{"formula": "ZrV2C", "sg": "Cmcm", "case": "+2.4% biaxial strain in the (010) plane", "xc": "v2-sregTM", "density of states within about 0.2 eV of the Fermi energy [states/eV per atom]": 0.776}
{"formula": "rhombohedral BaNa6P", "sg": "R-3m", "xc": "r2SCAN", "density of states within about 0.2 eV of the Fermi energy [states/eV per atom]": 0.487}
{"formula": "cubic Zr3Ga", "sg": "Pm-3m", "xc": "revTPSS", "density of states within about 0.2 eV of the Fermi energy [states/eV per atom]": 0.700, "average Fermi velocity [10⁵ m/s]": 3.666}
{"formula": "Hf2ZrSe3Te3", "sg": "P3m1", "xc": "r2SCAN", "density of states within about 0.2 eV of the Fermi energy [states/eV per atom]": 0.161}
{"formula": "tetragonal CuMoFe2Pt4", "sg": "P4/mmm", "case": "(001) plane strained biaxially by +0.75%", "xc": "vdW-DF-cx", "density of states within about 0.2 eV of the Fermi energy [states/eV per atom]": 0.671, "spin polarization near the Fermi level [%]": -15.72, "maximum local spin moment [μB]": 2.878}
{"formula": "orthorhombic Nb3Zr2W3", "sg": "Immm", "case": "+3.6% shear, axes [100] and [001]", "xc": "PBEsol", "density of states within about 0.2 eV of the Fermi energy [states/eV per atom]": 1.062, "strain-induced change in total energy [meV/atom]": 3.582, "shear stress σs [GPa]": 1.870}
{"formula": "orthorhombic YbCoIn2", "sg": "Cmcm", "xc": "r2SCAN", "remark": "doubtful", "density of states within about 0.2 eV of the Fermi energy [states/eV per atom]": 2.033}
{"formula": "Ti3S4Te2", "sg": "C2/m", "case": "on the lattice of Hf3S4Te2", "xc": "HSE06+D3(BJ)", "remark": "doubtful: the average over energy may be far from the value at the Fermi level itself, and can even change the other way", "density of states within about 0.2 eV of the Fermi energy [states/eV per atom]": 0.143}
{"formula": "Nb8Ag", "sg": "I4/mmm", "xc": "LDA", "density of states within about 0.2 eV of the Fermi energy [states/eV per atom]": 0.991}
{"formula": "tetragonal TaIr3Ga2", "sg": "P4/mmm", "case": "under 5 GPa", "xc": "PBEsol", "density of states within about 0.2 eV of the Fermi energy [states/eV per atom]": 0.270, "modulus of rigidity (Hill average) [GPa]": 122.7, "E_VRH [GPa]": 322.8, "c11 [GPa]": 486.1, "c12 [GPa]": 166.7, "c13 [GPa]": 226.2}
{"formula": "tetragonal Zr2CrAg", "sg": "P4/mmm", "case": "(001) plane strained biaxially by -2%", "xc": "r2SCAN", "density of states within about 0.2 eV of the Fermi energy [states/eV per atom]": 0.935, "average Fermi velocity [10⁵ m/s]": 3.205, "average in-plane normal stress (+ tensile, − compressive) [GPa]": -2.475}
{"formula": "cubic SrCu", "sg": "Pm-3m", "xc": "LAK", "density of states within about 0.2 eV of the Fermi energy [states/eV per atom]": 0.742, "average Fermi velocity [10⁵ m/s]": 6.342}
{"formula": "orthorhombic HgSnS2", "sg": "Amm2", "case": "in the unit cell of PbSnS2", "xc": "r2SCAN+rVV10", "density of states within about 0.2 eV of the Fermi energy [states/eV per atom]": 0.347, "average Fermi velocity [10⁵ m/s]": 4.472}
{"formula": "monoclinic Cu3AsS4", "sg": "Pm", "xc": "r2SCAN", "density of states within about 0.2 eV of the Fermi energy [states/eV per atom]": 0.412}
{"formula": "V2CSb", "sg": "P63/mmc", "case": "+1.5% biaxial strain in the (0001) plane", "xc": "HISS+SOC", "density of states within about 0.2 eV of the Fermi energy [states/eV per atom]": 0.526}
{"formula": "rhombohedral TcCuF6", "sg": "R-3", "case": "(0001) plane strained biaxially by -0.75%", "xc": "r2SCAN", "remark": "doubtful: the average over energy may be far from the value at the Fermi level itself, and can even change the other way", "density of states within about 0.2 eV of the Fermi energy [states/eV per atom]": 1.478}
{"formula": "Heusler NbCo2Al", "sg": "Fm-3m", "case": "-1.5% uniaxial strain along [001]", "xc": "LDA+SOC", "density of states within about 0.2 eV of the Fermi energy [states/eV per atom]": 0.786, "maximum local spin moment [μB]": 0.802, "maximum absolute local orbital moment [μB]": 0.030, "measured": "unstrained NbCo2Al (Fm-3m): ordered moment 0.67 μB (for Co)"}
{"formula": "hexagonal LaNiAs", "sg": "P63/mmc", "xc": "HSE06", "density of states within about 0.2 eV of the Fermi energy [states/eV per atom]": 0.164}
{"formula": "KCuH3", "sg": "P63/mmc", "xc": "PBEsol", "density of states within about 0.2 eV of the Fermi energy [states/eV per atom]": 0.204, "modulus of rigidity (Hill average) [GPa]": 18.95, "E_VRH [GPa]": 46.95, "c11 [GPa]": 45.33, "c12 [GPa]": 15.03, "c13 [GPa]": 3.37}
{"formula": "orthorhombic Y2AuCu", "sg": "Pmc21", "case": "in the unit cell of La2AuCu", "xc": "BLYP", "density of states within about 0.2 eV of the Fermi energy [states/eV per atom]": 0.943}
{"formula": "hexagonal ZrSi2", "sg": "P6222", "xc": "rev-vdW-DF2", "density of states within about 0.2 eV of the Fermi energy [states/eV per atom]": 0.444}
{"formula": "δ-WN", "sg": "P-6m2", "case": "+3% uniaxial strain along [0001]", "xc": "optB88-vdW", "density of states within about 0.2 eV of the Fermi energy [states/eV per atom]": 0.551, "average Fermi velocity [10⁵ m/s]": 6.848, "strain-induced change in total energy [meV/atom]": 13.14, "uniaxial stress (+ tensile, − compressive) [GPa]": 15.18}
{"formula": "orthorhombic Sr4Rh3P", "sg": "Pmm2", "xc": "r2SCAN+rVV10", "density of states within about 0.2 eV of the Fermi energy [states/eV per atom]": 0.621}
{"formula": "monoclinic Hf3S4Te2", "sg": "C2/m", "xc": "EV93", "density of states within about 0.2 eV of the Fermi energy [states/eV per atom]": 0.113}